Computed values

Compound & Symmetry & Case & Method & Result & observed \\
\hline
LiV(PO4)F & P-1 & - & r2SCAN+U with the gap of HSE06, with independent particles & imaginary refractive index k of the film at 193 nm 0.16; thin-film refractive index (n) at λ = 193 nm 1.86 & - \\
Li$_4$MnSe$_7$Sn$_2$ & Cc & - & r2SCAN & K$_0$ 31 GPa & - \\
Fe$_2$GeRh$_5$ & Pbam & - & r2SCAN & volume 13.6 Å3/atom & - \\
chalcopyrite zinc germanium diphosphide & - & - & r2SCAN & volume 19.9 Å3/atom & volume 20.05 Å³/atom (diffraction) \\
pyrochlore gadolinium zirconate & - & U: 5, valence: 3 & r2SCAN+U, with Gd³⁺ and U = 5 eV & r2SCAN+U energy of the highest occupied 4f state -5.3 eV; bottom of the unoccupied 4f states (r2SCAN+U) 6.6 eV & - \\
MoTa$_4$ & I4/mmm & - & r2SCAN & magnetic moment per atom 0.00 μ_B/atom & - \\
Cu$_3$Fe$_4$NdO$_{12}$ & Im-3 & - & r2SCAN+U & elastic shear modulus 103 GPa; Young's modulus 266 GPa & - \\
K$_6$O$_7$Ti$_2$ & P2$_1$/c & - & r2SCAN & magnetic moment per atom 0.00 μ_B/atom & - \\
Al$_4$GeS$_7$ & Pmn2$_1$ & - & r2SCAN & static dielectric constant κ 8.4 & - \\
BiInNi$_2$O$_6$ & R3 & - & r2SCAN & volume 11.5 Å3/atom & - \\
Ba$_2$C$_6$CaN$_6$O$_6$ & R-3 & (0001)-oriented surface & r2SCAN & γ$_{surf}$ 0.35 J m-2 & - \\
LiTCB (LiBC$_4$N$_4$) & P-43m & - & phonons at Γ and the response to a field (r2SCAN) & static dielectric constant ε$_s$ (AMSET input) 2.7; effective polar optical phonon energy ħω_po 45 meV & - \\
BaAu3Ga4 & P4/mmm & - & r2SCAN & K$_0$ 73 GPa & - \\
PaSc & P-6m2 & - & r2SCAN+rVV10 & E$_f$ 0.09 eV/atom & - \\
Mg$_2$N$_3$Sb & C2/m & - & r2SCAN & calculated smallest direct gap 2.83 eV & - \\
Ni5Ge & Cmmm & start: r²SCAN & G₀W₀@r2SCAN & inelastic lifetime τ of 2 eV electrons in the G0W0 approximation 4.6 fs; G₀W₀ IMFP for 2 eV electrons 4.3 nm; G0W0 quasiparticle lifetime of holes 2 eV below the Fermi level 2.0 fs; inelastic scattering length of holes at 2 eV in the G0W0 approximation 0.3 nm; G₀W₀ IMFP for 5 eV electrons 1.6 nm & - \\
Al$_3$PdTa$_2$ & P6$_3$/mmc & - & r2SCAN & E$_f$ -0.58 eV/atom & - \\
In$_2$Mg$_3$S$_6$ & R3 & - & PBEsol & E$_f$ -1.01 eV/atom & - \\
BiO$_6$VZn$_2$ & P-1 & temperature: 600, bands: hse06, doping: 19 & Boltzmann transport at a constant relaxation time (r2SCAN's bands fitted to HSE06's, with spin-orbit coupling) & thermopower at 600 K for 10¹⁹ cm⁻³ hole doping within the constant scattering time approximation 523 μV/K; m*$_{cond}$ (10¹⁹ holes/cm³, 600 K) 2.93 mₑ; Fermi surface complexity factor at a hole concentration of 10¹⁹ cm⁻³ and 600 K 1.0; peak thermoelectric power factor (PF) for holes at 600 K with a constant relaxation time of 10 fs 16.1 μW/(cm K²); peak thermoelectric power factor (PF) for holes along the most favourable axis at 600 K with a constant relaxation time of 10 fs 21.8 μW/(cm K²); thermoelectric power factor (PF) anisotropy ratio, best/worst axis, with hole doping optimised for the best axis (T = 600 K) 2.1 & - \\
CaIn$_{10}$O$_{16}$ & R3m & - & r2SCAN & largest eigenvalue of κ$_{lat}$ (r2SCAN, phonon BTE, T = 300 K) 5.89 W m-1 K-1 & - \\
Al$_3$AuHf$_2$ & R-3m & - & vdW-DF-cx & volume 17.1 Å3/atom & - \\
BaNi2P2 & I4/mmm & - & r2SCAN & K$_0$ 81 GPa & - \\
barium indium oxide (Ba$_2$In$_2$O$_5$) & Ima2 & - & r2SCAN, for one domain at 0 K & magnitude of the longitudinal piezoelectric coefficient d$_{33}$ along c 5.1 pC/N & - \\
CaGe$_8$Sr$_3$ & R32 & (10-11)-oriented surface & r2SCAN & γ$_{surf}$ 0.67 J m-2 & - \\
Ba$_4$KO$_5$ & Immm & (105)-oriented surface & r2SCAN+rVV10 & electron work function 3.52 eV & - \\
BaCaCrF$_7$ & P2$_1$/c & - & Boltzmann equation in the hybrid HSE06 & coherence fraction κ$_C$/κ$_L$ at 300 K (HSE06, BTE) 48.00 %; average phonon linewidth-to-frequency ratio at 300 K from the Boltzmann transport equation with HSE06 5.20 % & - \\
HoIrSi2 & Cmcm & (131) surface & r2SCAN & γ$_{surf}$ 1.37 J m-2 & - \\
Cu$_3$SSe$_2$ & Cmcm & - & r2SCAN & K$_0$ 77 GPa & - \\
GeInTe$_3$ & P-31m & - & r2SCAN+rVV10 & static dielectric constant κ 18.1 & - \\
Zn(N3)2 & P21/c & - & r2SCAN+rVV10 & frequency of the highest optical mode at q = 0 neglecting LO–TO splitting 2278 cm-1; Raman efficiency of the most intense line between 120 and 400 cm⁻¹ 180.4 10⁻⁹ per cm and steradian; Raman area ratio A$_{peak}$/A$_{total}$ (strongest peak within 120–400 cm⁻¹ over full spectrum) 13 %; differential Raman cross-section per unit volume summed over all non-LO lines between 120 and 400 cm⁻¹ 528.8 10⁻⁹ per cm and steradian & - \\
CdCu$_2$In$_2$S$_5$ & Cm & - & HSE06 & calculated band-gap energy 1.01 eV & - \\
indium(II) telluride (InTe) & P6$_3$/mmc & - & r2SCAN+rVV10 & lattice thermal conductivity along the a axis at 300 K from the Boltzmann transport equation with r2SCAN 7.73 W m-1 K-1; phonon thermal conductivity along b at 300 K from r²SCAN Boltzmann transport calculations 7.73 W m-1 K-1; r2SCAN BTE lattice thermal conductivity along c at 300 K 1.32 W m-1 K-1; Λ$_{50}$ at 300 K (phonon BTE, r2SCAN) 107.4 nm; isotopically pure average lattice thermal conductivity at 300 K (r2SCAN, BTE) 5.67 W m-1 K-1; four-phonon scattering fraction for heat-carrying modes at 300 K from the Boltzmann transport equation with r2SCAN 17.5 % & InTe (I4/mcm): thermal conductivity 1 W/(m K) (300 K), thermal conductivity 1.2 W/(m K) (single crystal, along c, 300 K, less the electrons' part, PPMS thermal transport option) \\